DFT results

With PET-OMat-S (machine-learned potential), we obtain for NiAs-type NiS an atomic volume of 13.3 Å^3/atom. As measured, it has a volume of 13.71 Å³/atom (300 K, diffraction).
Calculations on Sm2CoSn3 (space group P6/mmm) with DFT-PBE yield an atomic volume of 25.2 Å^3/atom.
With DFT-PBE, we obtain for monoclinic Cr3Se4 (space group C2/m) (uniaxially strained by -1% along [010]) an atomic volume of 19.9 Å^3/atom.
With PET-OMAD-S (machine-learned potential), we obtain for ordered Ge0.9375Si0.0625 (space group P3m1) (biaxially strained by +2.4% in the (0001) plane) an atomic volume of 23.4 Å^3/atom.
With rigid-ion Morse (force field), we obtain for ordered Sn0.25Si0.75O2 (space group Fmm2) an atomic volume of 20.4 Å^3/atom.
Calculations on ordered Sn0.1Si0.4Ge0.5 (space group I-4m2) (biaxially strained by +3% in the (001) plane) with DFT-PBE yield an atomic volume of 24.2 Å^3/atom.
Calculations on Sc2InAlN4 (space group R-3m) (uniaxially strained by -2% along [0001]) with PET-OMat-S (machine-learned potential) yield an atomic volume of 11.0 Å^3/atom.
With PET-OMat-S (machine-learned potential), we obtain for Hg2SeTe (space group R-3m) (at 0.5 GPa) an atomic volume of 26.5 Å^3/atom.
Calculations on YSc2In2N5 (space group R3m) (R3m order with 25% unlike pairs) with DFT-PBEsol yield an atomic volume of 12.4 Å^3/atom.
With DFT-PBEsol, we obtain for ordered Al0.25Ga0.75P (space group P-43m) (biaxially strained by -1.2% in the (001) plane) an atomic volume of 19.9 Å^3/atom.
Calculations on Pb3HgVP4 (space group P-43m) (at 4 GPa) with PET-MAD-S 1.6 (machine-learned potential) yield an atomic volume of 25.5 Å^3/atom.
Calculations on KMnO2 (space group I-42d) with PET-OMat-S (machine-learned potential) yield an atomic volume of 15.9 Å^3/atom.
With DFT (r2SCAN), we obtain for Pt2AuCuAl12 (space group P3m1) (under 20 GPa pressure) an atomic volume of 14.1 Å^3/atom.
With LAK, we obtain for NbMn2Al (space group Fm-3m) (remark: doubtful) an atomic volume of 16.0 Å^3/atom.
With PET-OMAD-S+D3(BJ) (machine-learned potential), we obtain for In2PCl (space group R3m) an atomic volume of 28.4 Å^3/atom.
With SevenNet-l3i5 (machine-learned potential), we obtain for Pb2HfSnO6 (space group I4mm) an atomic volume of 14.4 Å^3/atom.
With r2SCAN+rVV10, we obtain for rock-salt LaP an atomic volume of 27.7 Å^3/atom. Experiment gives LaP (Fm-3m) a volume of 27.34 Å³/atom (diffraction).
With PET-OMat-S (machine-learned potential), we obtain for hexagonal diamond Si (space group P63/mmc) (uniaxially strained by -0.5% along [1-100]) an atomic volume of 20.4 Å^3/atom. In experiments on unstrained Si (Fd-3m), the volume is 20.02 Å³/atom (298 K, diffraction).
Calculations on CaMgGe (space group F-43m) (biaxially strained by -1% in the (111) plane) with DFT (r2SCAN) yield an atomic volume of 25.5 Å^3/atom.
With MACE-MPA-0 (machine-learned potential), we obtain for RuCo2PtSi8 (space group P2/m) an atomic volume of 14.3 Å^3/atom.
With DFT-PBE, we obtain for Na2PdI6 (space group I4/mmm) an atomic volume of 37.5 Å^3/atom.
With DFT (LDA), we obtain for 3R-WS2 an atomic volume of 16.9 Å^3/atom. Experimentally, it has a volume of 17.74 Å³/atom (diffraction).
Calculations on GeSi3 (space group Cm) (+0.5% uniaxial strain along [100]) with Tersoff (force field) yield an atomic volume of 20.7 Å^3/atom.
Calculations on hexagonal Ge2Bi2Te5 with r2SCAN+rVV10 yield an atomic volume of 31.2 Å^3/atom.